WMo3Te8 (Pm), +3% biaxial strain in the (001) plane by DFT (LDA) -> density of states within about 0.4 eV of the Fermi level 0.390 states/eV per atom
Be4TeO7 (F-43m), -0.5% biaxial strain in the (111) plane by DFT-PBEsol -> lattice constant a 7.586 Å, density 4.194 g/cm³, mean distance to the nearest neighbour 1.650 Å, shortest distance from Te to its first shell of neighbours 1.928 Å, longest distance from Te to its first shell of neighbours 1.928 Å, strain normal to the (111) plane 0.261 % [experiment: unstrained Be4TeO7 (cubic, F-43m): a = 7.577 Å (neutron powder diffraction), density 4.2 g/cm³ (powder, measured density)]
LaNbO4 (Cmmm), on the lattice of YNbO4 by RPBE -> hole mass (harmonic mean over directions) 1.222 m_e
ZrSiO4 (I41/amd) by PET-MAD-S 1.6 (machine-learned potential) -> volume 11 Å³ per atom [experiment: volume 10.90 Å³/atom (diffraction)]
Ge3Si3N8 (Pm), -2.4% biaxial strain in the (100) plane by HSE06@PBE -> calculated band gap 4.6 eV
In2PAs (Cm), -0.8% biaxial strain in the (001) plane by DFT-PBEsol -> volume 26 Å³ per atom
Sn2SbTaO6 (I4/m) by DFT-PBE -> formation energy -1.6 eV per atom
HoPtSb (F-43m) by DFT-PBEsol (remark: without LO-TO splitting) -> highest zone-center phonon frequency 143 cm⁻¹
YPbPS (P4/mmm), -3% biaxial strain in the (001) plane by MACE-MPA-0 (machine-learned potential) -> lowest optical phonon at the zone centre (negative if imaginary) 49.47 cm⁻¹
BaSrNb2O6 (P4/mmm), -2.25% biaxial strain in the (001) plane by MACE-MPA-0 (machine-learned potential) -> volume 13 Å³ per atom
Cs2AuBiBr6 (P4/mmm) by SevenNet-l3i5 (machine-learned potential) -> elastic constant C44 4.68 GPa
NbAg2 (I4/mmm), at 9 GPa by DFT-PBE -> density of states within about 0.2 eV of the Fermi level 0.642 states/eV per atom, mean Fermi velocity 5.933 10⁵ m/s
tetragonal AgGaS2, at 1 GPa by hybrid DFT (HSE06) -> calculated band gap 2.2 eV [experiment: AgGaS2 (I-42d) at ambient pressure: band gap 2.67 eV (powder, UV-visible diffuse reflectance)]
BaNi2P2 (I4/mmm), +2% biaxial strain in the (001) plane by DFT-PBEsol -> density of states within about 0.2 eV of the Fermi level 0.717 states/eV per atom, energy relative to the unstrained cell 4.602 meV/atom, mean in-plane stress, positive in tension 2.194 GPa
PdGeAs (F-43m) by DFT (r2SCAN) -> volume 19 Å³ per atom
FeCo9 (Amm2), at 6 GPa by DFT-PBE -> net magnetic moment 1.7 μB per atom
Ca2Nb2O7 (Cmc21) by SevenNet-l3i5 (machine-learned potential) -> formation energy -2.8 eV per atom [experiment: Ca2Nb2O7 (P21): formation enthalpy -3346 kJ/mol (298.15 K)]
Mo3AlC2 (P63/mmc), +2.4% biaxial strain in the (0001) plane by PET-OMAD-S (machine-learned potential) -> volume 12 Å³ per atom
GaAl2Sb3 (Imm2) by PET-MAD-S 1.6 (machine-learned potential) -> volume 29 Å³ per atom
ScGa2AlO6 (Cm) by DFT (LDA) -> volume 10 Å³ per atom
CdSc2SnO6 (P-6m2), at 6 GPa by r2SCAN+D3(BJ)-ATM -> volume 13 Å³ per atom
Mo2ReS5Se, 2D form, +1.6% biaxial strain in its plane by DFT-PBE -> mean distance to the nearest neighbour 2.421 Å, height between the outermost atoms 3.211 Å, shortest distance from Se to its first shell of neighbours 2.557 Å, longest distance from Se to its first shell of neighbours 2.559 Å
SnTiS2Se2 (P3m1), +1% biaxial strain in the (0001) plane, other dimensions held by rVV10 -> energy relative to the unstrained cell 2.076 meV/atom, mean in-plane stress, positive in tension 1.386 GPa
MgCdZn2S4 (P3m1), -1.5% uniaxial strain along [11-20] by PBE+D3(BJ)+U -> volume 21 Å³ per atom
Sb3GaSe4Te2, 2D form, +6% biaxial strain in its plane by PBE0@PBE -> calculated smallest direct gap 1.615 eV
Cu3Pd5 (I4/mmm) by DFT-PBE -> formation energy -0.1 eV per atom
Pb2TiMnO6 (P4/mmm) by DFT-PBEsol -> formation energy -1.9 eV per atom
fcc Co by DFT-PBEsol -> net magnetic moment 1.6 μB per atom [experiment: saturation moment per atom 1.7 μB (close-packed cubic)]
Ba2HfZrO6 (P4/mmm), +2.25% uniaxial strain along [001], other dimensions held by DFT-PBEsol -> lowest optical phonon at the zone centre (negative if imaginary) 80.23 cm⁻¹, mean electronic relative permittivity 4.835
HfZn (Pm-3m) by DFT (r2SCAN) (remark: without LO-TO splitting) -> highest zone-center phonon frequency 168 cm⁻¹
Pb2CaI6 (P3m1) by HSE06@PBE -> calculated smallest direct gap 2.976 eV
TaAl (C2/m) by DFT-PBE -> density of states within about 0.2 eV of the Fermi level 0.546 states/eV per atom